{"compound": "Ga2Al2NAs3", "space_group": "Cm", "method": "DFT-PBE", "crystallographic density Dx [g/cm^3]": 4.451, "average distance from each atom to its closest neighbor [angstrom]": 2.213, "lattice parameter a [angstrom]": 12.68, "cell parameter along the b axis [angstrom]": 3.872, "lattice parameter c [angstrom]": 6.685, "lattice angle β of the conventional cell [°]": 100.7}
{"compound": "Al", "space_group": "P6/mmm, No. 191", "method": "DFT-PBE", "crystallographic density Dx [g/cm^3]": 2.611, "average distance from each atom to its closest neighbor [angstrom]": 2.706, "lattice parameter a [angstrom]": 4.642, "lattice parameter c [angstrom]": 2.759, "Al-site bond distance averaged over the first neighbor shell [angstrom]": 2.916, "measured": "Al (phase not stated): density 2720 kg/m³ (150 K)"}
{"compound": "Sr2FeTaO6", "space_group": "P4/mmm, No. 123", "method": "DFT-PBEsol", "net spin moment [Bohr magnetons per atom]": 0.35}
{"compound": "GeO2", "space_group": "I41/amd, No. 141", "method": "DFT-PBE", "relative energy vs. the P3221 polymorph [meV per atom]": 65.92}
{"compound": "Al6Sb5As", "space_group": "Pm, No. 6", "method": "DFT (LDA)", "harmonic average of the effective mass of holes over crystal directions [m_e]": 0.177}
{"compound": "MgZnO2", "space_group": "P3m1", "method": "SevenNet-l3i5 (machine-learned potential)", "formation energy per atom [eV per atom]": -2.04}
{"compound": "rock salt TiN", "method": "DFT-PBEsol", "atomic volume [Å³ per atom]": 9.3, "measured": "volume 9.49 Å³/atom (diffraction)"}
{"compound": "NbCd", "space_group": "Pmma", "system": "+0.5% biaxial strain in the (001) plane", "method": "DFT (r2SCAN)", "electronic density of states near the Fermi level (within about 0.2 eV) [states/eV per atom]": 0.726, "average vF [10⁵ m/s]": 4.062, "E_strain [meV per atom]": 0.539, "direction-averaged in-plane stress σip (positive for tension) [GPa]": 1.241}